First-principles data

| formula | space group | case | theory | remark | result | experimental value |
|---|---|---|---|---|---|---|
| SnGeSi4 | Cm, No. 8 | - | MACE-MPA-0 (machine-learned potential) | - | bulk modulus 59 GPa | - |
| ZnCrTe2 | Pmmm, No. 47 | - | PBE | not the ground state | DOS near E_F (about ±0.4 eV) 0.544 states/eV per atom; largest single-site spin moment (m_max) 3.977 μB | - |
| Zr3Ge2SiN8 | Pm, No. 6 | - | PET-OMat-S (machine-learned potential) | - | frequency of the lowest Γ-point optical mode (negative values denote imaginary frequencies) -194.2 cm^-1 | - |
| SrPbSn2O6 | P4/mmm, No. 123 | - | PBE | - | calculated bandgap 1.05 eV | - |
| LiBeAs | P4/nmm | - | PET-OMat-S (machine-learned potential) | without LO-TO splitting | highest optical phonon frequency at Γ 553 cm^-1 | - |
| SnGeSiO6 | P2, No. 3 | - | PBEsol | doubtful | orientationally averaged effective hole mass (harmonic average) 2.377 m₀ | - |
| CdZnS2 | P3m1, No. 156 | using the CdZnSe2 cell parameters | PBE0 | - | calculated minimum vertical band gap 2.586 eV | - |
| strontium magnesium tungstate | I4/m, No. 87 | biaxial ε_∥ = -1%, (001) plane | PBE0 | - | calculated bandgap 5.16 eV | unstrained Sr2MgWO6 (I4/m): optical gap = 3.6 eV (at room temperature, from the onset of optical absorption) |
| Pt3NiGe2Si2 | Pm | +3% biaxial strain in the (100) plane | PBE | - | calculated bandgap 0.00 eV | - |
| Sc2Ge2Se5 | P-3m1, No. 164 | - | LDA (VWN) | - | CBM effective mass 0.22 m₀ | - |
| LiAg3O2 | Ibam | +2% biaxial strain in the (001) plane | PBE | - | CBM effective mass 1.20 m₀ | - |
| Pb2CGe | Cm | -1% biaxial strain in the (100) plane | PBEsol | - | V/N 23.4 Å³/atom | - |
| Mo3VSe8 | Pmm2, No. 25 | - | GFN1-xTB (tight binding) | doubtful: it relaxed to a cell whose proportions differ from the given one's by over 8% | V/N 19.0 Å³/atom | - |
| Mg2CdZn3Te6 | P3m1, No. 156 | - | PBEsol | - | formation enthalpy -0.51 eV atom⁻¹ | - |
| PbSi2Ge3 | C2221, No. 20 | - | PBE | - | calculated bandgap 0.00 eV | - |
| EuVSi3 | P63/mmc | - | PBE+U | - | formation enthalpy -0.40 eV atom⁻¹ | - |